PET-OMAD-S (machine-learned potential) predicts that BaO6SrTi2 (space group P4/mmm) (uniaxial strain ε = -1.5% along [001]) has an average volume per atom of 12.1 Å3/atom.
CHGNet 0.3.0 (machine-learned potential) gives L12 Fe3Ge an average volume per atom of 11.7 Å3/atom. In the lab, Fe3Ge (P63/mmc) shows a volume of 12.21 Å³/atom (diffraction).
r2SCAN+rVV10 predicts that SbSe4V (space group P-6m2) has a spin polarization around the Fermi energy of 25.91 % and a largest atomic spin magnetic moment of 1.199 Bohr magnetons.
PET-OMat-S (machine-learned potential) predicts that Sr2SbVO6 (space group P4/mmm) (remark: without LO-TO splitting) has an ω_max(Γ) of 681 cm-1.
LDA predicts that Se8Ti5Tl (space group C2/m) has an average volume per atom of 19.8 Å3/atom. Experimentally, it has a volume of 21.22 Å³/atom (diffraction).
PBEsol gives NbO6ScSr2 (space group P4/mmm) (remark: doubtful) an electron effective mass m* of 0.42 mₑ.
PBE+D3(BJ) predicts that Ca2Hg3Ge (space group R-3m) has an enthalpy of formation of -0.37 eV per atom.
r2SCAN gives AlBN2 (space group P-4m2) an average volume per atom of 8.1 Å3/atom.
PBEsol gives RbKS3 (space group Cmc21) (+3% uniaxial strain along [001]) a static k value of 7.5.
Buckingham (force field) predicts that TiO2(B) (space group C2/m) (at 2 GPa) (remark: without LO-TO splitting) has an ω_max(Γ) of 939 cm-1. When TiO2 (C2/m) is measured, the highest zone-centre phonon is 857 cm⁻¹ (nanostructure, Raman spectroscopy).
PBE gives F3NaZn (space group Pnma) an enthalpy of formation of -2.49 eV per atom. As measured, F3NaZn (Pnma) has a formation enthalpy of -1341 kJ/mol (powder, 298 K, quantitative DTA of the reaction NaF + ZnF2).
PET-OMAD-S (machine-learned potential) gives ordered Cd0.625Hg0.375Te (space group Pm) an average volume per atom of 34.4 Å3/atom.
TPSS predicts that LiSrN (space group P42/mmc) has a theoretical lowest direct bandgap of 0.828 eV.
PBEsol predicts that ordered Sn0.25Si0.75 (space group P-4m2) (keeping the GeSi3 lattice) (remark: without LO-TO splitting) has an ω_max(Γ) of 533 cm-1.
SevenNet-0 (machine-learned potential) predicts that AlBGa2N4 (space group Pm) has an average volume per atom of 9.8 Å3/atom.
SevenNet-l3i5 (machine-learned potential) gives glaserite-type Cr2K3NaO8 (uniaxial strain ε = -2% along [0001]) an average volume per atom of 16.6 Å3/atom. As measured, unstrained Cr2K3NaO8 (P-3m1) has a volume of 15.96 Å³/atom (diffraction).
BLYP predicts that CK2SV (space group P-6m2) has a D(E) averaged from about 0.2 eV below to about 0.2 eV above EF of 0.724 states/eV per atom, a spin polarization around the Fermi energy of 54.08 % and a largest atomic spin magnetic moment of 1.663 Bohr magnetons.
GW (G0W0 from PBEsol) gives ordered ZnS0.5Se0.5 (space group P-4m2) ((110) biaxial strain, ε = +0.8%) a theoretical energy gap of 2.32 eV.
SevenNet-0 (machine-learned potential) gives half-Heusler BiNiSc (space group F-43m) ((001) biaxial strain, ε = -2.4%) a strain energy Es of 10.70 meV/atom and a mean in-plane stress σ∥ (positive = tensile) of -3.661 GPa.
PBEsol gives InBSb2 (space group P3m1) (+1.6% biaxial strain in the (11-20) plane) an average volume per atom of 25.7 Å3/atom.
LDA gives ordered Ga0.5Al0.5Bi (space group P-4m2) (uniaxial strain ε = -1% along [001]) a strain energy Es of 0.409 meV/atom and a uniaxial normal stress (compression negative) of -0.442 GPa.
PBEsol predicts that O5TaV (space group P2_1/m) (uniaxial strain ε = +0.5% along [100]) has an average volume per atom of 12.9 Å3/atom. Measurements on unstrained O5TaV (Pnma) find a volume of 16.19 Å³/atom (diffraction).
PW91 predicts that InScSe3 (space group P6_3/mmc) has a minimum optical phonon frequency ω_min at the Γ point (imaginary modes negative) of 21.65 cm-1.
PET-MAD-S 1.6 (machine-learned potential) gives Cs2F6Pb (space group Fm-3m) (keeping the Cs2GeF6 lattice) an isotropic shear modulus μ (Hill approximation) of 15.44 GPa, a VRH Young's modulus of 37.80 GPa, a single-crystal elastic constant C11 of 40.90 GPa, a single-crystal elastic constant C12 of 13.80 GPa, a single-crystal elastic constant C44 of 16.85 GPa and a polycrystalline Poisson's ratio ν (Hill average) of 0.224.
MEAM (force field) predicts that Co7Cu (space group C2/m) has a B0 of 184 GPa.
r2SCAN+rVV10 gives CuSn (space group P6/mmm) (+2.4% (0001) biaxial strain, out-of-plane dimension fixed) a D(E) averaged from about 0.2 eV below to about 0.2 eV above EF of 0.397 states/eV per atom, a strain energy Es of 12.19 meV/atom and a mean in-plane stress σ∥ (positive = tensile) of 4.124 GPa.
r2SCAN gives In5AlP5As (space group P3m1) (+0.8% uniaxial strain along [1-100]) a hole effective mass (harmonic mean over directions) of 0.206 mₑ, a strain energy Es of 0.478 meV/atom and a uniaxial normal stress (compression negative) of 0.759 GPa.
HSE06 predicts that O6Sr2TiZr (space group Fm-3m) has a theoretical lowest direct bandgap of 3.867 eV.
MACE-MPA-0 (machine-learned potential) gives MgAl2ZrO6 (space group Pmma) (Pmma order with 33% unlike pairs) an average volume per atom of 9.8 Å3/atom.
PBE predicts that C2SiTi (space group R3m) (uniaxial strain ε = +0.8% along [0001]) has a hole effective mass (harmonic mean over directions) of 1.456 mₑ, a strain energy Es of 0.735 meV/atom and a uniaxial normal stress (compression negative) of 2.550 GPa.
PBEsol predicts that ordered W5Ge0.5Si2.5 (space group Fmm2) has a D(E) averaged from about 0.4 eV below to about 0.4 eV above EF of 0.559 states/eV per atom.
GW (G0W0 from PBE) gives CaF2 (space group Fm-3m) (uniaxial strain ε = -1.5% along [110]) a theoretical lowest direct bandgap of 10.84 eV. When unstrained CaF2 (Fm-3m) is measured, the smallest direct gap is 12.1 eV (far-UV reflectance).